Simulation summary

[PBEsol] Ni, spins alternating (001) planes: atomic volume = 10 A^3/atom; vs experimental value: Ni (Fm-3m): volume = 10.94 Å³/atom (diffraction)
[PBEsol] In₂Ga₃AsN₄ (P1), +0.8% uniaxial strain along [001]: atomic volume = 15 A^3/atom
[PET-OMAD-S (machine-learned potential)] In₂Ga₃AuSb₆ (P3m1): atomic volume = 30 A^3/atom
[PET-OMat-S (machine-learned potential)] tetragonal WSi₂, -0.75% biaxial strain in the (100) plane: atomic volume = 14 A^3/atom; vs experimental value: unstrained WSi2 (I4/mmm): volume = 13.48 Å³/atom (diffraction)
[PBE] rock-salt LiCl (Fm3̄m), -0.8% uniaxial strain along [001]: atomic volume = 17 A^3/atom; vs experimental value: unstrained LiCl (Fm-3m): volume = 17.00 Å³/atom (diffraction)
[MACE-MPA-0 (machine-learned potential)] Hf₂MoVO₈ (Cmm2): atomic volume = 12 A^3/atom
[SCAN] NdS (Fm-3m): atomic volume = 24 A^3/atom; vs experimental value: volume = 22.92 Å³/atom (diffraction)
[PBE] SnSc₂S₂Te₂ (I4̄m2): atomic volume = 27 A^3/atom
[PET-OMAD-S (machine-learned potential)] Mg₂GeSiN₄ (Pc), +1% uniaxial strain along [100]: atomic volume = 11 A^3/atom
[PBE] AgAuCu2Sn4 (P3m1): atomic volume = 22 A^3/atom
[PET-OMat-S (machine-learned potential)] Co4Ni4Si3Ge (Pm), +1% uniaxial strain along [010]: atomic volume = 11 A^3/atom
[PBEsol] CdZnNb₂S₇ (C2): atomic volume = 23 A^3/atom
[PET-MAD-S 1.6 (machine-learned potential)] thiogallate-type CdAl₂S₄, +1.2% biaxial strain in the (110) plane: atomic volume = 23 A^3/atom; vs experimental value: unstrained CdAl2S4 (I-4): volume = 22.82 Å³/atom (diffraction)
[PET-OMat-S (machine-learned potential)] GaAl2P3 (I-4m2): atomic volume = 21 A^3/atom
[WC] Mg3O2S (P-3m1): atomic volume = 12 A^3/atom
[BLYP] Ta₆CN₂ (P312), -1.6% biaxial strain in the (10-10) plane: atomic volume = 14 A^3/atom
[PBE] KMgAs (P4/nmm): atomic volume = 27 A^3/atom
[PBE] CoAgAs₄ (P2₁/c): atomic volume = 18 A^3/atom
[PBE] CuAl (R-3m): atomic volume = 14 A^3/atom; vs experimental value: CuAl (C2/m): volume = 14.03 Å³/atom (diffraction)
[PBE] Ti₇NbC₄ (R3m): atomic volume = 14 A^3/atom
[PBE] CdZnSeTe (P3m1), +1.5% biaxial strain in the (10-10) plane: atomic volume = 30 A^3/atom
[PBEsol] SnGeSiO₆ (P2): atomic volume = 17 A^3/atom
[WC] In₃PSb₂ (I4̄m2), +1.5% biaxial strain in the (001) plane: atomic volume = 32 A^3/atom
[PET-OMat-S (machine-learned potential)] Co₂PtNiSi₄ (Pm), at 4.5 GPa: atomic volume = 12 A^3/atom